Calculated properties

Magnéli phase V5O9 (P-1, no. 2) by r2SCANh -> computed least direct gap 0.96 eV [experiment: band gap = 0.2 eV]
c-boron nitride by r2SCAN0 -> computed least direct gap 11.90 eV [experiment: BN (hexagonal (h-BN), P63/mmc): smallest direct gap = 6.45 eV (film, doped, 300 K, photocurrent excitation spectroscopy)]
chalcopyrite AgFeSe2 (I-42d), on the r2SCAN structure by HLE17 -> computed least direct gap 1.02 eV
yttrium molybdenum oxide (Y2Mo4O15) (P2_1/c, no. 14) by PBE+D3 (remark: D3 may have made this false) -> computed least direct gap 3.38 eV
ZrSe3 (zirconium triselenide) (P2_1/m, no. 11), using the r2SCAN-rVV10 relaxed structure by QSGW with the vertex -> computed least direct gap 1.59 eV
monoclinic germanium phosphide by HSE06 (remark: it relaxed far from the starting structure) -> computed least direct gap 2.11 eV [experiment: band gap = 0.9 eV]
triclinic copper tungstate (P-1, no. 2) by LAK -> computed least direct gap 1.66 eV
chalcopyrite silver aluminum sulfide, r²SCAN-relaxed geometry by G0W0 from r2SCAN -> computed least direct gap 3.50 eV [experiment: band gap = 3.13 eV (chalcopyrite)]
trirutile cobalt tantalate by revPBE+D3 (remark: D3 may have made this false) -> computed least direct gap 0.71 eV [experiment: optical gap = 3.22 eV (taking the gap as direct, at an unstated temperature, by diffuse reflectance, on a powder)]
Ca3Cr2Si3O12 (Ia-3d) by PBE0 -> computed least direct gap 6.19 eV
rock-salt potassium chloride (Fm-3m, no. 225) by AM05 -> computed least direct gap 5.17 eV [experiment: band gap = 8.7 eV]
ThOSe (P4/nmm) by r²SCAN -> computed least direct gap 1.23 eV [experiment: band gap = 1.65 eV (single crystal, single-crystal optical absorption)]
RbFeMo2O8 (rubidium iron molybdate) (P-3m1, no. 164) by r²SCAN -> computed least direct gap 2.16 eV
AgTaO3 (R3c), on the r2SCAN structure by PBE0 -> computed least direct gap 4.29 eV
bowieite (rhodium(III) sulfide), r²SCAN-relaxed geometry by LAK -> computed least direct gap 0.71 eV [experiment: band gap = 0.8 eV (orthorhombic, thermal gap)]
Tl3AsSe3 (thallium arsenic selenide) (R3m, no. 160), using the r2SCAN-rVV10 relaxed structure by G0W0 from r2SCAN -> computed least direct gap 1.34 eV [experiment: band gap = 1.3 eV]
Li2PbGeS4 (I-42m) by r²SCAN -> computed least direct gap 2.69 eV
FeSi2 (Cmce) by revPBE+D3 -> computed least direct gap 0.92 eV [experiment: smallest direct gap = 0.89 eV (β, 85 K, optical measurements)]
barium yttrium gallium telluride (Ba2YGaTe5) (Cmc2_1, no. 36) by r2SCANh -> computed least direct gap 1.25 eV [experiment: band gap = 1.08 eV (powder, diffuse reflectance)]
antifluorite magnesium silicide by vdW-DF2 -> computed least direct gap 1.78 eV [experiment: smallest direct gap = 2.17 eV]
xenotime yttrium phosphate (I4_1/amd, no. 141) by revPBE -> computed least direct gap 5.90 eV [experiment: band gap = 8.1 eV]
SmScO3 (samarium scandate) (Pnma, no. 62) by LDA (remark: 4f levels left out) -> computed least direct gap 4.43 eV [experiment: SmScO3 (Pnma): optical gap = 5.55 eV (from extrapolating the direct absorption edge, at an unstated temperature, by spectroscopic ellipsometry, on a film)]
cesium silver bismuth chloride double perovskite (Fm-3m, no. 225) by optB88-vdW -> computed least direct gap 2.75 eV
K3Ta2AsS11 (Cc, no. 9) by HSE06, corrected for spin-orbit coupling -> computed least direct gap 2.87 eV [experiment: optical gap = 2.21 eV (powder, electronic absorption spectroscopy)]
lead manganese oxide (Pb2MnO4) (P-42_1c, no. 114) by PBE0 -> computed least direct gap 3.33 eV
Zn3In2S6 (P3m1) by r2SCAN+D4 -> computed least direct gap 0.32 eV [experiment: band gap = 2.8 eV (optical absorption)]
vacancy-ordered double perovskite cesium tellurium iodide, using the r2SCAN-rVV10 relaxed structure by G0W0 from r2SCAN -> computed least direct gap 2.74 eV
LaRhO3 (lanthanum rhodate) (Pnma, no. 62) by rVV10 -> computed least direct gap 0.56 eV [experiment: band gap = 1.6 eV (perovskite, approximate value)]
β-gallium(III) selenide (Cc, no. 9), r²SCAN-relaxed geometry by QSGW -> computed least direct gap 2.88 eV [experiment: band gap = 1.98 eV (β, 300 K, electrical)]
sodium antimonide (NaSb) (P2_1/c, no. 14), using the r2SCAN-rVV10 relaxed structure by HSE06 with spin-orbit coupling -> computed least direct gap 1.08 eV [experiment: band gap = 0.8 eV (monoclinic, approximate)]
black orthorhombic cesium lead iodide by HSEsol -> computed least direct gap 2.16 eV
CsCl-type CsBr (Pm-3m) by vdW-DF2 -> computed least direct gap 4.02 eV [experiment: band gap = 7.3 eV]